Sc3RhGaAl2SnGe (space group Pm) | SevenNet-0 (machine-learned potential) | volume 18.6 Å3/atom
Ta2RuPdSn2 (space group I-42d) | r²SCAN | volume 19.7 Å3/atom
Mo4ReS9Te (space group Cm) | rVV10 | volume 19.4 Å3/atom
Li4ZrTiO6 (space group C2) | rigid-ion Morse (force field) | volume 9.5 Å3/atom
Cs3Rb2AuBiSb (space group R3m) | PBEsol | volume 42.6 Å3/atom
KCaBrI2 (space group P21/m) | PBEsol | volume 40.0 Å3/atom
Ta2W4Mo (space group Cm) | EAM (force field) | volume 16.4 Å3/atom
Mg5Zn4Al4 (space group I4/m) | PET-OMAD-S (machine-learned potential) | volume 18.1 Å3/atom
V3B2 (space group P4/mbm) | PBEsol | volume 9.6 Å3/atom [experimental value: volume = 10.02 Å³/atom (diffraction)]
LaOCl (lanthanum oxychloride) (space group P4/nmm) | PBEsol | volume 18.9 Å3/atom [experimental value: volume = 19.46 Å³/atom (diffraction)]
WMn2Al (space group Fm-3m) | SevenNet-0 (machine-learned potential) | volume 12.9 Å3/atom
Rh2AgSn2 (space group P4/mbm) | r²SCAN | volume 17.6 Å3/atom
ScRuCoP2 (space group I-4m2) | r²SCAN+rVV10 | volume 13.5 Å3/atom
MgCd2ZnSe4 (space group P3m1) | r²SCAN | volume 26.7 Å3/atom
SrMgCu2Zn2 (space group P-3m1) | r²SCAN | volume 19.4 Å3/atom
Sr4Te3 (space group C2/m) | PBEsol | volume 39.5 Å3/atom